filled beta-Mn-type Mo3Ni2N: theory against experiment

Bulk modulus. Calculations give 295 GPa with r2SCAN. Measurements give 330 GPa (powder, X-ray diffraction in a diamond anvil cell).

Volume. Calculations give 12.03 Å³/atom with r2SCAN. Experiment gives 12.17 Å³/atom (diffraction).

Lattice constant a. Calculations give 6.609 Å with r2SCAN. Measurements give 6.634 Å (synchrotron powder X-ray diffraction).